Computed values

GGA-PBE gives WSn2 (P6222, no. 180) (remark: doubtful: so small a gap may close between the k-points) a theoretical band gap of 0.05 eV.

RPBE predicts that Ni2AgSn (Fm-3m, no. 225) has a volume of 15.3 Å³/atom.

r²SCAN predicts that EuBi3 (P4/mmm, no. 123) (biaxial ε∥ = +1.5%, (001) plane) (remark: doubtful: the k-mesh, or the interpolation on it, may be too coarse) has an energy relative to the unstrained cell of 1.453 meV/atom and a mean in-plane stress, positive in tension of 0.318 GPa.

AM05+SOC predicts that ThPt3 (Pm-3m, no. 221) has a density of states within about 0.2 eV of the Fermi level of 0.658 states/eV per atom and a mean Fermi velocity of 1.699 10⁵ m/s.

RPBE predicts that NiCuIn (P3m1, no. 156) has a density of states within about 0.2 eV of the Fermi level of 0.525 states/eV per atom and a mean Fermi velocity of 5.633 10⁵ m/s.

PET-MAD-S 1.6+D3(BJ) (machine-learned potential) predicts that BiSb3SeTe5 (Cm) (-1% biaxial strain in the (001) plane) has an energy relative to the unstrained cell of 1.303 meV/atom and a mean in-plane stress, positive in tension of -0.663 GPa.

HSE gives InBNAs (R3m, no. 160) (lattice parameters set to InBNP values) a theoretical smallest direct gap of 0.374 eV.

HSE06@PBE predicts that As2Se3 (C2/m, no. 12) has a theoretical band gap of 0.95 eV. Measurements on As2Se3 (amorphous) find an optical gap of 1.76 eV (300 K, liquid quenched).

r²SCAN predicts that MoAl5 (P6322, no. 182) (-2% strain applied along the [0001] axis) has a mean transverse strain of 0.402 %.

GGA-PBEsol gives Ga3PAs2 (I-4m2) an electron effective mass of 0.05 m_e.

revPBE gives NaZn2 (P6/mmm, no. 191) a density of states within about 0.2 eV of the Fermi level of 0.325 states/eV per atom, a mean Fermi velocity of 10.02 10⁵ m/s, a shear modulus (Hill average) of 23.69 GPa, a Young's modulus (Hill average) of 58.62 GPa, an elastic constant C11 of 81.89 GPa and an elastic constant C12 of 16.85 GPa.

rev-vdW-DF2 gives ScBN2 (P-6m2) (on the lattice of AlBN2) a density of states within about 0.2 eV of the Fermi level of 0.433 states/eV per atom.

PET-MAD-S 1.6 (machine-learned potential) gives HfSiO4 (Cmmm, no. 65) (biaxial ε∥ = +2.4%, (100) plane) a volume of 10.5 Å³/atom. In the lab, unstrained HfSiO4 (I41/amd) shows a volume of 10.73 Å³/atom (diffraction).

GGA-PBEsol gives a sheet of WTe2 a theoretical smallest direct gap of 1.225 eV.

MACE-MPA-0 (machine-learned potential) gives Sr2TiNbO6 (P4/mmm, no. 123) (remark: without LO-TO splitting) a highest zone-center phonon of 562 cm-1.

GGA-PBE predicts that a freestanding sheet of NbWS4 (ε_biax = +2.4% in plane) has a mean distance to the nearest neighbour of 2.446 Å, a height between the outermost atoms of 3.083 Å, a shortest distance from Nb to its first shell of neighbours of 2.477 Å and a longest distance from Nb to its first shell of neighbours of 2.512 Å.

GGA-PBE predicts that Ba2NbZrO6 (P4/mmm, no. 123) (shear strain of +2.25% between the [110] and [001] directions) has a theoretical band gap of 0.00 eV.

rev-vdW-DF2 predicts that W2Mo2Se3Te5 (P3m1) has a volume of 23.5 Å³/atom.

PET-OMat-S (machine-learned potential) predicts that Pt5InPb (P4/mmm, no. 123) (remark: without LO-TO splitting) has a highest zone-center phonon of 171 cm-1.

HSE predicts that Si4C3Ge (P63mc) (-4.5% uniaxial strain along [0001], other dimensions held) has a theoretical band gap of 0.34 eV.

PBE+D3(BJ) gives Pt2SSe3 (P2/m, no. 10) (remark: doubtful: the average over energy may be far from the value at the Fermi level itself, and can even change the other way) a density of states within about 0.4 eV of the Fermi level of 0.225 states/eV per atom.

r²SCAN gives Si3Ge2Sn (P3m1) (-0.5% biaxial strain in the (0001) plane) a lowest optical phonon at the zone centre (negative if imaginary) of 60.75 cm⁻¹.

WC predicts that a freestanding sheet of MnBi2Te4 has a largest spin moment on one atom of 4.278 μB.

GGA-PBEsol predicts that Mg6ZnSe7 (R-3m) has a volume of 20.0 Å³/atom.